Computed values

Crystal & Symmetry & System & Method & Mean atomic volume [Å3/atom] & expt. \\
\hline
hexagonal BaCaOTe & P6$_3$mc & - & LC-ωPBE & 30.8 & - \\
trigonal ScHfSnN & P$\bar{3}$m1 & - & GGA-PBEsol & 16.4 & - \\
cubic Nb$_4$Rh$_4$Sn$_3$Sb & P$\bar{4}$3m & - & r²SCAN & 19.6 & - \\
orthorhombic Be$_2$Cd$_2$SeTe$_3$ & Amm2 & - & PBEsol+U & 26.3 & - \\
monoclinic Na$_2$K$_3$Br$_5$ & C2/m & - & GGA-PBEsol & 31.3 & - \\
orthorhombic Zr$_2$Fe$_2$Al & Immm & uniaxial strain ε = +3% along [100] & HSE12 & 16.1 & - \\
Ca2Li3 & P-3m1 & - & MS1 & 31.2 & - \\
IrO2 & P42/mnm & - & r²SCAN & 10.6 & volume 10.68 Å³/atom (diffraction) \\
tetragonal La$_2$CdAl$_7$ & P4mm & - & HSE06 & 21.6 & - \\
tetragonal ScZrAuZn & P4mm & - & r2SCAN+D3(BJ) & 18.6 & - \\
hexagonal close-packed aluminum & - & - & r²SCAN & 16.0 & Al (Fm-3m): volume 16.60 Å³/atom (diffraction) \\
orthorhombic TiAuInGa & Pmmm & - & PET-MAD-S 1.6 (machine-learned potential) & 17.6 & - \\
tetragonal CaCo$_2$B$_2$O & I4/mmm & - & r²SCAN & 10.2 & - \\
tetragonal Mg$_2$AgGaSe$_4$ & I$\bar{4}$2m & - & r²SCAN & 25.6 & - \\
MgCd2SeSTe & Cm & +2% biaxial strain in the (001) plane & PET-OMat-S+D3(BJ) (machine-learned potential) & 28.8 & - \\
orthorhombic Nb$_2$WPt & Immm & - & GGA-PBEsol & 16.5 & - \\
Rb3KI4 & Cmmm & -2% biaxial strain in the (001) plane & MACE-MPA-0 (machine-learned potential) & 49.2 & - \\
rhombohedral Rb$_2$K$_2$BeAs$_2$ & R$\bar{3}$m & - & HSE06 & 36.9 & - \\
tetragonal CoMoCu & P4/nmm & - & AM05 & 12.4 & - \\
tetragonal MgZnGeSe$_4$ & I$\bar{4}$ & - & SevenNet-l3i5 (machine-learned potential) & 26.0 & - \\
VGe2W3 & P4/mmm & - & r²SCAN & 14.9 & - \\
zinc-blende boron phosphide & - & - & AM05 & 11.6 & volume 11.77 Å³/atom (diffraction) \\
tetragonal Zr$_2$CN & I4$_1$/amd & - & HISS & 12.3 & - \\
orthorhombic Cs$_2$K$_2$H$_3$Br & Pmmm & - & vdW-DF3-opt2 & 32.2 & - \\
tetragonal AgCu$_2$AsTe$_4$ & I$\bar{4}$2m & (001) biaxial strain, ε = +1.6% & r2SCAN+D3(BJ) & 27.7 & - \\
HfSi2GeO8 & Cmm2 & - & r²SCAN & 9.3 & - \\
trigonal PbSi$_7$ & P3m1 & - & LDA & 21.8 & - \\
monoclinic Zr$_2$TaNbO$_8$F$_2$ & P2 & - & HSE06 & 13.2 & - \\
CV2 & P-3m1 & - & GGA-PBEsol & 10.6 & CV2 (Pbcn): volume 10.99 Å³/atom (diffraction) \\
orthorhombic CsVSe$_3$ & C222$_1$ & - & HSE06 & 29.5 & - \\
cubic LiYPtPb & F$\bar{4}$3m & - & GGA-PBEsol & 19.1 & - \\
Ta4Nb3 & P6/mmm & -3.6% biaxial strain in the (0001) plane & AM05 & 17.3 & - \\